Compound; Symmetry; System; Method; Remark; Result; expt.
orthorhombic MoHfB4; Immm; -; HSE06; -; theoretical band-gap energy 0.00 eV; -
orthorhombic GaLiSeS; I212121; -; vdW-DF3-opt2; -; mean atomic volume 21.5 Å^3/atom; -
cubic CoMgSb; F-43m; -; LDA; -; wavenumber of the lowest-lying optical phonon at the Brillouin zone centre (negative if imaginary) 196.5 cm^-1; -
tetragonal GaFe2Ti3; P4/mmm; -; MACE-MPA-0 (machine-learned potential); -; enthalpy of formation -0.40 eV atom⁻¹; -
trigonal HgLiKF6; P312; -; PET-MAD-S 1.6 (machine-learned potential); -; "elastic stiffness coefficient c44 13.24 GPa; VRH Poisson's ratio 0.331; isotropic aggregate VP 3.290 km s⁻¹; polycrystalline shear wave velocity 1.655 km s⁻¹; Debye characteristic temperature from elastic data 218.8 K"; -
orthorhombic CoB; Cmcm; -; TM; -; mean atomic volume 7.6 Å^3/atom; CoB (Pnma): volume = 7.86 Å³/atom (diffraction)
hexagonal CuSrGe; P63/mmc; -; LDA; -; mean atomic volume 22.0 Å^3/atom; -
trigonal MoW3S2Se6; P3m1; biaxially strained by +1.5% in the (0001) plane; SCAN; -; theoretical band-gap energy 0.32 eV; -
tetragonal ordered Mg0.2Zn0.8Se; I-4m2; -; r2SCAN+rVV10; -; enthalpy of formation -0.94 eV atom⁻¹; -
monoclinic In2GeBi2; C2/m; lattice fixed to that of In2SnBi2; mBEEF; doubtful; mean density of states in a window of roughly ±0.2 eV centred on EF 0.372 states/eV per atom; -
geikielite (TiMgO3); R-3; -1.5% [0001] uniaxial strain; PBEsol; -; mean atomic volume 10.1 Å^3/atom; unstrained TiMgO3 (R-3): volume = 10.25 Å³/atom (diffraction)
tungstenite (WS2); P63/mmc; -; r2SCAN+rVV10; -; mean atomic volume 18.1 Å^3/atom; volume = 17.68 Å³/atom (diffraction)
ScRuGa; P-62m; -; HSE06; -; mean density of states in a window of roughly ±0.2 eV centred on EF 0.338 states/eV per atom; -
NaLi2AcP2; P-3m1; -3% biaxial strain in the (0001) plane; PBEsol; -; "total energy per atom referenced to zero strain 14.59 meV per atom; mean in-plane stress σ∥ (positive = tensile) -4.105 GPa"; -
La2Mn2O3S2; I4/mmm; -; r2SCAN; not the ground state; mean atomic volume 17.1 Å^3/atom; -
tetragonal GaYSi2; P4/mmm; -; PBEsol; without LO-TO splitting; highest phonon wavenumber at q = 0 (without LO–TO splitting) 291 cm^-1; -